Simulation summary

CuCdGaSe3 (Cm)
functional: LDA
average volume per atom: 23.1 A^3/atom

ω-Nb (P6/mmm, hexagonal)
functional: GFN1-xTB (tight binding)
average volume per atom: 19.8 A^3/atom
experiment: Nb (Im-3m): volume 18.07 Å³/atom (diffraction)

monoclinic CaC2N2Se2 (C2/c, monoclinic)
functional: r²SCAN+D3(BJ)
average volume per atom: 18.4 A^3/atom

tetragonal In4PAs2Sb (P-42m, tetragonal)
functional: r2SCAN
average volume per atom: 29.4 A^3/atom

orthorhombic Si3Se4 (Pbam, orthorhombic)
functional: r2SCAN
average volume per atom: 23.2 A^3/atom

MoSnO4 (P213)
functional: r2SCAN
average volume per atom: 16.4 A^3/atom

monoclinic Al3NiCo2 (C2/m, monoclinic), -4.5% biaxial strain in the (001) plane
functional: r2SCAN
average volume per atom: 11.3 A^3/atom

tetragonal Nb2TaTiN4 (P4mm, tetragonal)
functional: PBEsol
average volume per atom: 10.2 A^3/atom

rhombohedral SiAs (R-3m, rhombohedral)
functional: HSE06+D3(BJ)
average volume per atom: 21.4 A^3/atom

tetragonal Zn2Au2Ba (I4/mmm, tetragonal)
functional: PET-OMAD-S (machine-learned potential)
average volume per atom: 22.1 A^3/atom

CdAs2 (I4122), -0.8% uniaxial strain along [110]
functional: PBEsol
average volume per atom: 24.5 A^3/atom

cubic Cu3Ir (Pm-3m, cubic)
functional: r²SCAN+rVV10
average volume per atom: 12.2 A^3/atom